DFT results

Formula; Space group; System; Theory; Remark; Result; experimental value
beta′-RuTa; -; (100) plane strained biaxially by +1%, remaining dimensions unchanged; DFT (r2SCAN); -; "nearest-neighbor distance averaged over all atoms 2.763 Å; shortest Ru–neighbor distance in the first coordination shell 2.763 Å; maximum distance from Ru to its first-shell neighbors 3.431 Å"; -
Al₃Tl₂In₂P₇; R3m; -; SevenNet-0 (machine-learned potential); -; "G_Hill 26.88 GPa; Young's modulus (Voigt–Reuss–Hill average) 70.86 GPa; second-order elastic constant C11 109.1 GPa; second-order elastic constant C12 48.77 GPa; second-order elastic constant C13 42.35 GPa; second-order elastic constant C33 100.4 GPa"; -
Zr₂C; P3̄m1; -; hybrid DFT (HSE06); -; heat of formation -0.73 eV per atom; -
Ru6Ag6CuNi3; Fmm2; +6.75% shear strain between [001] and [100]; PET-OMat-S (machine-learned potential); -; "strain energy per atom 8.525 meV/atom; τ 2.724 GPa"; -
Zr₂Ti₃SSe₉; P3m1; -; r2SCAN+D3(BJ); -; "ρ_calc 5.145 g cm⁻³; nearest-neighbor distance averaged over all atoms 2.590 Å; cell parameter a 3.634 Å; lattice parameter c 30.16 Å; mean bond length between the Ti site and its 6 nearest neighbours 2.553 Å"; -
PrSeCl; P4/nmm; -; SevenNet-0 (machine-learned potential); -; "second-order elastic constant C44 16.34 GPa; VRH Poisson's ratio 0.348; polycrystalline longitudinal elastic wave velocity v_l 3.994 km/s; speed of sound (shear waves, polycrystal) 1.927 km/s; Debye temperature derived from elastic moduli 220.5 K"; -
half-Heusler ErNiSb; F-43m; -; MS1; -; net spin moment 1.00 μ_B/atom; -
C₆H₁₁NO₅; P1; at 1 GPa; DFT (LDA); -; average volume per atom 7.2 Å^3/atom; C6H11NO5 (P1) at ambient pressure: volume = 8.15 Å³/atom (150 K, diffraction)
Sr3Fe2O4F2; I4/mmm; -; hybrid DFT (HSE06); -; heat of formation -2.57 eV per atom; -
CaSrNaKBr₆; R3; -; PBEsol+D3(BJ); doubtful: it includes the strain energy of another functional's geometry; heat of formation -2.28 eV per atom; -
Mg3Hg3Se5Te; P3m1; -; HLE16; -; calculated band gap 0.35 eV; -
Si₅Ge₄Sn; Imm2; +1.2% [001] uniaxial strain; hybrid DFT (HSE06); -; "calculated E_g (direct) 0.721 eV; strain energy per atom 1.097 meV/atom; axial stress under uniaxial loading (tensile positive) 1.375 GPa"; -